Calculated properties

Q: What does MACE-MPA-0+D3(BJ) (machine-learned potential) give for ordered In₀.₅Ga₀.₅Al₂Bi₂P [Cm]?
A: The lowest optical phonon at the zone centre (negative if imaginary) is 30.82 cm⁻¹.

Task: estimate the MVS result for YWAs₃ [P2₁/m].
Answer: onset of strong absorption (10 per μm) 0.698 eV, reflectance at 589 nm 39.70 %, refractive index at 589 nm 2.674, extinction coefficient at 589 nm 2.059, refractive index at 193 nm 1.616 and extinction coefficient at 193 nm 1.643

Q: What does rev-vdW-DF2 give for Se₃Te₂ [Cc]?
A: The computed band gap is 0.65 eV.
When Te0.4Se0.6 (alloy, P3121) is measured, the band gap is 1.25 eV (film, transmittance and reflectance).

Task: estimate the SevenNet-0 (machine-learned potential) result for Ru6Al4SiGe [C2/m] (+0.5% uniaxial strain along [100]).
Answer: volume 13.4 Å³ per atom

Task: estimate the r²SCAN+D4 result for C₁₀H₁₀F₆IN₂P [C2/m].
Answer: volume 11.8 Å³ per atom
In the lab, it shows a volume of 12.51 Å³/atom (240 K, diffraction).

Q: What does GAM give for NiO2 [I41/amd] (remark: doubtful: it includes the strain energy of another functional's geometry)?
A: The energy relative to the P-3m1 structure is 155.3 meV/atom.

Task: estimate the HSE06 hybrid DFT result for SrMgNi₂Si₂ [P3̄m1].
Answer: density of states within about 0.2 eV of the Fermi level 0.290 states/eV per atom

Task: estimate the r2SCAN meta-GGA result for ordered BaLaSb₀.₇₅As₀.₂₅ [Amm2].
Answer: density of states within about 0.4 eV of the Fermi level 0.988 states/eV per atom

Q: What does EV93 give for PbZrO3 [Amm2] (+3% shear strain between [100] and [010])?
A: The computed band gap is 3.09 eV.

Task: estimate the r²SCAN+rVV10 result for ordered ReSnS₃.₅Se₀.₅ [P3m1].
Answer: elastic constant C13 9.60 GPa, elastic constant C33 31.97 GPa, elastic constant C44 11.16 GPa, largest spin moment on one atom 2.044 μB and Poisson's ratio (Hill average) 0.205

Q: What does DFT (PBEsol) give for SrSn₂Te₃ [Immm]?
A: The hole mass (harmonic mean over directions) is 0.124 m_e, the shear modulus (Hill average) is 22.25 GPa, the Young's modulus (Hill average) is 56.82 GPa, the Poisson's ratio (Hill average) is 0.277 and the longitudinal speed of sound in a polycrystal is 3.491 km/s.

Task: estimate the revTPSS result for Ba₂AgSbO₆ [I4/m] (remark: doubtful: it includes the strain energy of another functional's geometry).
Answer: formation energy -1.77 eV per atom

Q: What does HSE06 hybrid DFT give for Na₂MnSnSe₄ [I4̄]?
A: The largest spin moment on one atom is 4.412 μB and the median energy of the optical transitions is 5.743 eV.

Q: What does DFT (PBEsol) give for FeAlSi₂ [Cmcm]?
A: The volume is 12.9 Å³ per atom.

Task: estimate the r2SCAN meta-GGA result for FeIn4 [Im-3m].
Answer: lattice constant a 6.180 Å, density 7.249 g/cm³ and mean distance to the nearest neighbour 2.676 Å

Task: estimate the r2SCAN meta-GGA result for HgSiSbAs [I2₁2₁2₁].
Answer: formation energy 0.06 eV per atom